| crystal | symmetry | method | result | experiment |
|---|---|---|---|---|
| Mn3F8 | P-1 | r2SCAN+U | theoretical smallest valence-to-conduction band separation at the same k-point 1.06 eV | - |
| CaSnN2 | R-3m | r2SCAN+rVV10 | theoretical smallest valence-to-conduction band separation at the same k-point 2.20 eV | band gap 2.3 eV (UV-vis diffuse reflectance) |
| FeCrVO7 | Cc | r2SCAN+U | theoretical smallest valence-to-conduction band separation at the same k-point 2.23 eV | - |
| Na2Si3TeO10 | P-1 | r2SCAN meta-GGA | theoretical smallest valence-to-conduction band separation at the same k-point 3.65 eV | - |
| CaMgTe2 | I-42d | HSEsol | theoretical smallest valence-to-conduction band separation at the same k-point 3.50 eV; mass density 3.50 g/cm^3; energy above the convex hull of competing phases 168 meV per atom | - |
| MgSiO2(OH)2 | Pm | HSE06+D3 | theoretical smallest valence-to-conduction band separation at the same k-point 7.29 eV; mass density 3.49 g/cm^3; energy above the convex hull of competing phases 109 meV per atom | MgSiO2(OH)2 (phase H, Pnnm): density 3.466 g/cm³ |
| Na2CoGeO4 | Pc | DFT (PBE) | theoretical smallest valence-to-conduction band separation at the same k-point 0.77 eV | - |
| Al2Ti3S6Br6 | P-31m | HSE06 hybrid DFT | theoretical smallest valence-to-conduction band separation at the same k-point 1.35 eV | - |
| Lu2AuO2Br3 | P-1 | HSE06 hybrid DFT | theoretical smallest valence-to-conduction band separation at the same k-point 3.92 eV | - |
| GdTcO4I2 | I-4m2 | r2SCAN+rVV10 | theoretical smallest valence-to-conduction band separation at the same k-point 1.14 eV | - |
| B1 SrS | - | HSE06 hybrid DFT | theoretical smallest valence-to-conduction band separation at the same k-point 3.98 eV; mass density 3.62 g/cm^3; energy above the convex hull of competing phases -360 meV per atom | smallest direct gap 4.83 eV (NaCl structure, 2 K, at X), density 3.7 g/cm³ (cubic, 288 K) |
| LiSrAlF6 | P-31c | HSE06 hybrid DFT | theoretical smallest valence-to-conduction band separation at the same k-point 9.88 eV | optical gap 10.4 eV (optical absorption edge) |
| ArCsZnCl3 | P-1 | HSE06 hybrid DFT | theoretical smallest valence-to-conduction band separation at the same k-point 6.00 eV | - |
| Pa2Mo2O11 | R-3m | HSE06 hybrid DFT | theoretical smallest valence-to-conduction band separation at the same k-point 4.60 eV | - |
| SrBeP4O12 | C2 | HSE06 hybrid DFT | theoretical smallest valence-to-conduction band separation at the same k-point 7.00 eV; mass density 2.44 g/cm^3 | - |
| CsCuO | I4/mmm | HSE06 hybrid DFT | theoretical smallest valence-to-conduction band separation at the same k-point 2.46 eV | - |
| TiV2O5 | C2/c | r2SCAN meta-GGA | theoretical smallest valence-to-conduction band separation at the same k-point 0.06 eV | - |
| Na4Ti3O8 | F222 | HSE06 hybrid DFT | theoretical smallest valence-to-conduction band separation at the same k-point 4.01 eV | - |
| BaLa2Be2HfO8 | P-3 | HSE06 hybrid DFT | theoretical smallest valence-to-conduction band separation at the same k-point 5.80 eV; mass density 6.78 g/cm^3; energy above the convex hull of competing phases 104 meV per atom | - |
| Ag2FeGeSe4 | Pc | r2SCAN meta-GGA | theoretical smallest valence-to-conduction band separation at the same k-point 0.67 eV | - |
| RbCaAs | Pnma | HSE06 hybrid DFT | theoretical smallest valence-to-conduction band separation at the same k-point 2.27 eV | - |
| Rb3NaHf2S6 | C2/m | r2SCAN meta-GGA | theoretical smallest valence-to-conduction band separation at the same k-point 2.82 eV | - |
| MgMnN2 | Fd-3m | r2SCAN meta-GGA | theoretical smallest valence-to-conduction band separation at the same k-point 1.25 eV | - |
| TlHgSbTe3 | Cmcm | HSE06 hybrid DFT | theoretical smallest valence-to-conduction band separation at the same k-point 0.68 eV | - |
| anosovite-type Ta3N5 | - | r2SCANh | theoretical smallest valence-to-conduction band separation at the same k-point 2.46 eV; theoretical band gap including spin-orbit coupling 2.24 eV; mass density 10.00 g/cm^3; energy above the convex hull of competing phases -122 meV per atom | density 9.85 g/cm³ |
| Cs2TaO2N | Cmcm | HSEsol | theoretical smallest valence-to-conduction band separation at the same k-point 3.71 eV; mass density 6.62 g/cm^3; energy above the convex hull of competing phases 66 meV per atom | - |
| NaFe3O6 | R3 | r2SCAN meta-GGA | theoretical smallest valence-to-conduction band separation at the same k-point 0.68 eV | - |
| TaNbB2O8 | I-4m2 | HSE06 hybrid DFT | theoretical smallest valence-to-conduction band separation at the same k-point 4.60 eV | - |
| LiMn2ScO6 | R3 | r2SCAN+U | theoretical smallest valence-to-conduction band separation at the same k-point 2.67 eV | - |
| RbSrF3 | R-3 | HSE06 hybrid DFT | theoretical smallest valence-to-conduction band separation at the same k-point 8.02 eV | - |
| LiBaBr2Cl | Cmcm | HSE06 hybrid DFT | theoretical smallest valence-to-conduction band separation at the same k-point 5.51 eV | - |
| Rb2AgCeF6 | Fm-3m | r2SCAN+U | theoretical smallest valence-to-conduction band separation at the same k-point 1.33 eV | - |